formula, symmetry, system, theory, remark, result, observed
ordered Al₄.₅In₁.₅S₇, "Pm, monoclinic", -, HSE06, -, calculated E_gap 0.00 eV, -
(001) cubic PdSe₂ surface, -, slab thickness = 9.4 Å, rev-vdW-DF2, -, vacuum work function 5.01 eV, "PdSe2 (puckered pentagonal layered, Pbca): work function = 4.88 eV (film, 20 layers, Kelvin probe force microscopy)"
HfZr2Ti2N5, R-3m, -, revPBE, -, electronic density of states near the Fermi level (within about 0.4 eV) 0.352 states/eV per atom, -
VZr₂N₃, "P3̄m1, trigonal", -, WC, -, electronic density of states near the Fermi level (within about 0.4 eV) 0.534 states/eV per atom; spin polarization ratio near the Fermi energy 12.08 %; largest atomic spin magnetic moment 0.399 μ_B, -
GaAl4P4As, R3m, "(11-20) surface, 5.8 Å film", PET-MAD-S 1.6+D3(BJ) (machine-learned potential), -, surface energy 1.13 J m⁻², -
TiSnSSe3, Cm, -, LDA, -, wavenumber of the lowest-lying optical phonon at the Brillouin zone centre (negative if imaginary) 51.25 cm-1, -
BiSb₃SeTe₅, "Cm, monoclinic", -, HSE06@PBE, -, calculated HOMO-LUMO energy gap ΔEHL 0.033 eV, -
In, P63/mmc, "(10-10) surface, 14.5 Å film", GGA-PBEsol, -, surface energy 0.41 J m⁻², "In (phase not stated): mean surface energy = 0.674 J/m² (high temperature, printed temperature unit doubtful)"
Zn₂CdO₃, "P3m1, trigonal", "Ga_Zn defect (site 1 of 2), 1 out of 8", GGA-PBEsol, doubtful: it includes the strain energy of another functional's geometry, substitutional energy -1.03 eV, -
Ga2AlInO6, R3, -, HSE06@PBE, -, calculated largest Eg near the Fermi energy 4.309 eV; calculated HOMO-LUMO energy gap ΔEHL 4.309 eV, -
TiHf₂Se₆, "C2/m, monoclinic", -, r2SCAN+D3(BJ), -, a 13.85 angstrom; lattice parameter b 3.685 angstrom; c-axis length 8.857 angstrom; mass per unit volume 6.735 g cm⁻³; average nearest-neighbour interatomic distance 2.605 angstrom; interaxial angle β in the conventional cell 106.6 °, -
TiHf2NbO8, C2/m, -, MACE-MPA-0 (machine-learned potential), -, isotropic shear modulus μ (Hill approximation) 82.27 GPa; E_VRH 216.4 GPa; polycrystalline Poisson's ratio ν (Hill average) 0.315, -
GaCCl, "P3̄m1, trigonal", "2D sheet, 1 monolayer", rev-vdW-DF2, -, calculated E_gap 0.00 eV, -
LuScSi2O7, C2, "neutral O vacancy (site 3 of 4), 33-atom cell", GGA-PBE, -, mean outward displacement of first-shell atoms from the defect site -0.312 angstrom; max. displacement of host atoms 0.321 angstrom, -
ordered HfSe₁.₅S₀.₅, "P3̄m1, trigonal", -, PBE+D3(BJ), -, electron effective mass 0.39 m0, -
MgZn3O4, Amm2, "(010) surface, 4.0 Å film", SevenNet-0 (machine-learned potential), -, surface energy 2.41 J m⁻², -
AsSbSTe₂, -, "2D sheet, in-plane strain εxx = εyy = +1.5%", GGA-PBE, doubtful, VBM depth below vacuum 5.83 eV, -
cubic SrSnO3, Pm-3m, -, rigid-ion Morse (force field), -, bulk modulus K 155 GPa, -
(112̄0) AlGa₂P₃ surface, "P3m1, trigonal", slab thickness = 5.8 Å, WC, doubtful: it includes the strain energy of another functional's geometry, surface energy 1.00 J m⁻², -
(010) PbCsBr₃ surface, "Pnma, orthorhombic", slab thickness = 9.0 Å, LDA, -, VBM depth below vacuum 6.04 eV, "PbCsBr3 (orthorhombic perovskite, Pnma): ionisation energy = 6.53 eV (film, UPS with fitted band onset)"
ordered W₀.₅Mo₀.₅Se₁.₅Te₀.₅, "P3m1, trigonal", "neutral Liᵢ defect, 24-atom supercell, referenced to the pure elements", rev-vdW-DF2, -, energy of formation -0.02 eV, -
NbVO₄, "Cmmm, orthorhombic", -, GGA-PBEsol, -, electronic density of states near the Fermi level (within about 0.4 eV) 0.542 states/eV per atom; spin polarization ratio near the Fermi energy 76.48 %; largest atomic spin magnetic moment 1.194 μ_B, -
Ru, -, "slab model of the (101̄0) surface, ~9 Å thick, outermost Ru replaced by Mo", GGA-PBEsol, -, electronic density of states near the Fermi level (within about 0.2 eV) 1.053 states/eV per atom, -
tetragonal WO₃, "P4/nmm, tetragonal", "neutral Va_O defect (next to 2 W), O-rich case, periodic cell with 32 atoms", LDA, doubtful: it includes the strain energy of another functional's geometry, energy of formation 4.09 eV, -
Ga2AlAs3, P21, "neutral Ga-on-Al antisite, 24-atom cell, from the pure elements", SevenNet-l3i5 (machine-learned potential), -, energy of formation 0.31 eV, -
HfSiC₂, "Cm, monoclinic", -, PBE0@PBE, -, calculated E_gap 2.19 eV, -
YInSiGeO7, P1, -, LDA, -, electron effective mass 0.40 m0, -
SnGe2, P3m1, -, PET-OMat-S (machine-learned potential), -, volume per atom 28.1 Å^3/atom, -
(010) Al₄TaTi surface, "Amm2, orthorhombic", slab thickness = 5.8 Å, GGA-PBE, -, vacuum work function 4.30 eV, -
Sr2ZrSnO6, I4/m, "neutral Zr-on-Sr antisite, 30-atom cell, from the pure elements", MACE-MPA-0 (machine-learned potential), -, energy of formation 2.92 eV, -
Ga₂InAl₃P₃As₃, "Cm, monoclinic", -, GGA-PBEsol, -, a 6.896 angstrom; lattice parameter b 11.95 angstrom; c-axis length 6.883 angstrom, -
(010) Ge₂N₂O surface, "Cmc2₁, orthorhombic", slab thickness = 5.8 Å, HSE06@PBE, -, calculated E_gap 2.62 eV, -